DFT results

* Cu2Zn2Ge3I12 in P-1, triclinic: r²SCAN+rVV10 volume 34.0 Å³/atom
* uranyl selenite in P2_1/m, monoclinic: r²SCAN+rVV10 E_exfol 27.0 meV/Å², non-dispersion part of the exfoliation energy 12.1 meV/Å²
* Sc2Ti5Al13 in P4/mmm, tetragonal: r2SCAN (remark: the magnetic order is undecided) max. atomic moment 0.96 μ_B, saturation magnetization 0.00 T, modulus of the electron spin polarization P(E_F) 0.00 %, E(lowest non-FM order) − E(FM) -3 meV per magnetic atom
* Gd8Fe7O24 in P-1: r2SCAN E_form -2.72 eV/atom
* V4WC4 in P21/c: r2SCAN density 7.98 g cm⁻³, cohesive energy per atom 6.87 eV/atom, electronic density of states at the Fermi level N(E_F) 0.497 per eV per atom
* Cu2MgGeSe4 in I-42m, tetragonal, H_i defect: r²SCAN+rVV10, against HSE06's band edges H⁺ interstitial formation energy at the valence band edge 1.11 eV
* Ni12Cu2Al13Ge2 in P-3m1, (0001) surface, slab: large: r2SCAN E_ad of Cl using r²SCAN -0.06 eV
* Cu2HgIn2S5 in Cm: HSE06 calculated energy band gap 0.75 eV
* spinel mercury indium sulfide, (110) slab: r2SCAN (remark: may be polar) surface formation energy 0.49 J m⁻²
* KAg2Au3 in P6/mmm, hexagonal: r2SCAN density 10.96 g cm⁻³, energy relative to competing phases 9 meV per atom, cohesive energy per atom 3.00 eV/atom, electronic density of states at the Fermi level N(E_F) 0.25 per eV per atom
* KLi3TiO4 in I4_1/a, tetragonal: r²SCAN+rVV10 E_form -2.56 eV/atom
* Cs2MnAl(CN)6 in Fm-3m, cubic, H_i defect: the study of a defect in HSE06 (with r²SCAN+rVV10's lattice and size correction) HSE06 donor ionization energy 2.74 eV, E_A − E_VBM of the defect (HSE06) 1.75 eV, HSE06 depth of the defect's deepest level from the nearer band edge 1.75 eV, H⁺ interstitial formation energy at the valence band edge with respect to gas-phase H2 (HSE06 hybrid functional) 0.90 eV
* Zn3BeO4 in Pmn2_1, orthorhombic: r2SCAN bulk modulus K 166 GPa
* Li2Ba2AgAsTe2 in P3m1, trigonal: DD-RSH-CAM with spin-orbit coupling calculated energy band gap 1.20 eV
* GaAsO4 in I-4: HSE06 net spin moment 0.00 μB/atom
* TeSe2 in P-3m1: r²SCAN+rVV10 bulk modulus K 31 GPa
* TiFe5Si2 in P4/mmm, tetragonal, (001) slab: r2SCAN surface formation energy 2.08 J m⁻²
* C14 MgCo2 in P63/mmc, interstitial H: r2SCAN (remark: in a cell of 12 atoms) binding energy (BE) of one additional H atom -0.06 eV, effective volume of one added hydrogen atom 4.6 Å³
* titanium monoboride in Pnma, orthorhombic, (211) slab: r2SCAN WF 3.80 eV
* DyIn3O6 in Pcca: r2SCAN E_form -2.34 eV/atom
* MgAl2GeAs4 in I-4: r²SCAN+rVV10 volume 23.5 Å³/atom
* Zr2Au2C in P-3m1, trigonal: r2SCAN (remark: with spin-orbit coupling) energy relative to competing phases 122 meV per atom
* Al3AsS3 in Cmc2_1, orthorhombic, Ge_As defect: r²SCAN+rVV10, against HSE06's band edges dopant acceptor level above the VBM 1.01 eV, distance of the deepest charge transition level from the closer band edge 1.01 eV
* orthorhombic strontium hafnate in Pnma, orthorhombic: HSE06 calculated direct band gap 5.86 eV, density 7.64 g cm⁻³, energy relative to competing phases -46 meV per atom; vs expt.: density = 7.6 g/cm³ (orthorhombic perovskite); SrHfO3 (Pnma): band gap = 6.1 eV (film, spectroscopic ellipsometry)
* ordered Hf0.5Zr0.5O2 in Cmmm, orthorhombic: r2SCAN mean surface energy of the equilibrium morphology 1.39 J m⁻², fraction of the Wulff shape covered by the predominant {hkl} family 35 %, flatness of the minimum-surface-energy crystal shape 1.01, elongation of the equilibrium crystal habit 1.27, sphericity of the equilibrium crystal shape 0.92, 5 nm particle formation energy -3.576 eV/atom
* Al7RuNbSi15O42(O2)3 in P1, triclinic: r²SCAN+rVV10 max. atomic moment 1.98 μ_B, saturation magnetization 0.05 T
* Co2NiCuAl6 in P3m1, slab: large: r2SCAN (remark: −1.11 eV on another face) r2SCAN adsorption energy of H relative to that of CH3 -0.85 eV
* Si2(CN2)N2 in Aea2, orthorhombic: HSE06 volume 13.2 Å³/atom
* KBaMnUO6 in P4/nmm, tetragonal: r2SCAN density 6.58 g cm⁻³, energy relative to competing phases 25 meV per atom, cohesive energy per atom 5.75 eV/atom
* Sc2Te3 in P-31c: r2SCAN density 5.14 g cm⁻³, energy relative to competing phases -53 meV per atom, cohesive energy per atom 4.42 eV/atom; vs expt.: Sc2Te3 (Sc2Te3 type, rhombohedral, R-3m): density = 5.26 g/cm³ (298 K); Sc2Te3 (phase not stated): cohesive energy = 4.38 eV per atom (heats of formation)
* W2MoTe4 in P-1, triclinic: r²SCAN+rVV10 density 8.99 g cm⁻³, energy relative to competing phases 44 meV per atom, cohesive energy per atom 4.82 eV/atom, electronic density of states at the Fermi level N(E_F) 0.33 per eV per atom
* Ce3(PO4)4 in P3_221, trigonal: r2SCAN calculated energy band gap 1.59 eV